1. vanadium fluoride (VF2) [#136], +1% biaxial strain parallel to (001): mBJ net spin moment 1.00 Bohr magnetons per atom
2. ZnSnSSe, free-standing 2D crystal, uniaxially strained in-plane by +2%, normal to a shortest lattice vector, remaining dimensions unchanged: PW91 (remark: doubtful) ionisation energy 5.09 eV
3. Mg2Pb [Fm-3m], +1.5% biaxial strain in the (001) plane, other dimensions held: GGA-PBE (remark: without LO-TO splitting) highest Γ-point phonon frequency 189 cm-1
4. Zr5SiN8 [#166], pressurized to 10 GPa: GLLB-SC calculated Eg^dir 2.241 eV
5. hafnium molybdenum nitride (HfMoN2) [#187]: GGA-PBEsol cell parameter a 2.975 angstrom, lattice constant c 5.502 angstrom, density ρ 11.91 g/cm3, mean distance to the closest neighbouring atom 2.178 angstrom
6. tantalum titanium carbide (Ta5TiC6) [#12], -2.4% biaxial strain parallel to (001): GGA-PBEsol cell parameter a 13.29 angstrom, cell parameter along the b axis 3.054 angstrom, lattice constant c 6.341 angstrom, density ρ 13.54 g/cm3, mean distance to the closest neighbouring atom 2.147 angstrom, min. Ti–1NN distance 2.141 angstrom
7. YInN2 [R-3m]: WC calculated band gap 1.40 eV
8. naumannite (Ag2Se), -0.75% biaxial strain parallel to (001): GGA-PBEsol E_strain 0.403 meV atom⁻¹, mean in-plane stress (negative in compression) -0.426 GPa
9. cesium yttrium cadmium selenide (CsYCdSe3) [#63], [010], [001] shear strain component = +2.4%: GGA-PBEsol calculated Eg^dir 2.078 eV; vs experiment: CsYCdSe3 (Cmcm): optical gap 2.54 eV (for light along the 11.1 Å axis, at an unstated temperature, by optical absorption, on a single crystal)
10. alpha-cristobalite SiO2 [P41212]: PBEsol+D3(BJ) mh* (harmonic average over directions) 1.771 m_0
11. intermetallic Na2MgSn [#194], under uniaxial strain of +2% in the [0001] direction: GGA-PBEsol lowest zone-centre optic mode frequency (negative when imaginary) 47.51 cm-1
12. Si5GeN8 [#9], under uniaxial strain of -1.6% in the [100] direction: GGA-PBEsol average electron effective mass 0.51 m_0
13. In2PAs [P-4m2]: PBE+D3(BJ) mean atomic volume 27.0 Å³ per atom
14. Al3AsSb2 [#44]: r²SCAN lowest zone-centre optic mode frequency (negative when imaginary) 71.32 cm-1
15. SnMg2SiO6 [#146], -1.5% biaxial strain parallel to (0001): GGA-PBE mean atomic volume 10.1 Å³ per atom
16. rocksalt LuSe: GGA-PBE second-order elastic constant C44 3.57 GPa, Poisson's ratio (Hill) 0.379